Calculated properties

Q: What does r2SCAN+rVV10 give for scheelite-type SrMoO$_4$(112) with a Re(0001) overlayer (remark: this method failed a lab check: a work of adhesion's change between two substrates)?
A: The work of separation is 1.01 J/m², the work of adhesion (capped at twice the metal surface energy) is 1.01 J/m² and the wetting angle is 133 deg.

Q: What does r2SCAN+rVV10 with HSE06 band edges give for an InP(100)/Cu$_2$ZnSnSe$_4$(100) junction?
A: The valence band step from the substrate to the film is -0.454 eV and the conduction band step from the substrate to the film is 0.165 eV.

Task: estimate the r2SCAN+rVV10 result for the PtCoO$_2$(01$\bar{1}$2)/CdTe(110) interface (remark: this method failed a lab check: work of separation).
Answer: work of separation 0.644 J/m²

Q: What does DFT (r2SCAN) give for tetragonal RaAcFe$_2$O$_5$ (P4/mmm)?
A: The max. atomic moment is 3.58 μB, the net magnetization is 0.00 T and the energy by which FM order is favored over the best competing order is -166 meV per magnetic atom.

Task: estimate the HSE06+SOC result for the GaSb/GaAsSb (56.25% Sb) heterojunction, strained to GaAs$_{0.4375}$Sb$_{0.5625}$ (001).
Answer: conduction band step from the first layer to the second layer -0.384 eV, valence band step from the second layer to the first layer 0.393 eV, calculated energy gap of the first layer 0.666 eV and calculated energy gap of the second layer 0.675 eV

Q: What does r2SCAN+rVV10 give for K-ended cubic perovskite-type KMgF$_3$(001) with a Hf(0001) overlayer (remark: this method failed a lab check: a work of adhesion's change between two substrates)?
A: The work of separation is 0.440 J/m², the work of adhesion (capped at twice the metal surface energy) is 0.444 J/m² and the wetting angle is 143 deg.

Task: estimate the DFT-PBEsol result for rhombohedral In$_3$Hf$_4$O$_{12}$ (R3).
Answer: E$_{form}$ -2.71 eV atom⁻¹

Task: estimate the r2SCAN+rVV10 with HSE06 band edges result for rock salt-type MgO(001) with an In(101) overlayer.
Answer: E$_c$ − E$_F$ at the interface 3.39 eV

In the lab, Sc2O3 (cubic, Ia-3) shows a band gap of 6.0 eV.
Task: estimate the GW (G₀W₀@r2SCAN) result for rhombohedral Sc$_2$O$_3$ (R$\bar{3}$c).
Answer: calculated bandgap energy 6.81 eV

Task: estimate the r2SCAN+rVV10 result for the Hf(0001)/TaAs$_2$(20$\bar{1}$) interface.
Answer: work of separation 4.08 J/m², minimum distance across the interface d$_{min}$ 2.59 Å and work function of the film minus that of the substrate -0.539 eV

Task: estimate the r2SCAN+rVV10 with HSE06 band edges result for ML MoSi$_2$N$_4$/TiTe$_2$ (remark: this method failed a lab check: a barrier's change between two contacts, against spectra).
Answer: E$_c$ − E$_F$ at the interface 1.37 eV and E$_F$ − E$_v$ at the interface 1.01 eV

Q: What does r2SCAN+rVV10 give for the cubic ZnS(100)/BaI$_2$(100) interface?
A: The work of separation is 0.941 J/m², the minimum distance across the interface d$_{min}$ is 2.64 Å and the interface dipole barrier is 1.63 eV.

Task: estimate the HSE06+SOC result for the Si$_{0.65625}$Ge$_{0.3125}$Sn$_{0.03125}$/SiGe (12.5% Ge) heterojunction, strained to Si$_{0.875}$Ge$_{0.125}$ (001).
Answer: conduction band step from the first layer to the second layer -0.0657 eV, valence band step from the second layer to the first layer 0.311 eV, calculated energy gap of the first layer 0.825 eV and calculated energy gap of the second layer 1.07 eV

Q: What does r2SCAN+rVV10 with HSE06 band edges give for monolayer PtTe$_2$ stacked on monolayer Mo$_{0.5}$W$_{0.5}$Se$_2$ (remark: this method failed a lab check: barrier for holes)?
A: The valence band step from the top layer to the bottom layer is -0.889 eV.

Experimentally, ErPt2 (Fd-3m) has a formation enthalpy of -323.3 kJ/mol (powder, direct synthesis calorimetry).
Task: estimate the DFT (r2SCAN) result for C15 ErPt$_2$.
Answer: E$_{form}$ -1.20 eV atom⁻¹

Task: estimate the r2SCAN+rVV10 result for the K(110)/TaB$_2$(10$\bar{1}$1) interface.
Answer: work of separation 1.01 J/m², minimum distance across the interface d$_{min}$ 2.93 Å and work function of the film minus that of the substrate -2.07 eV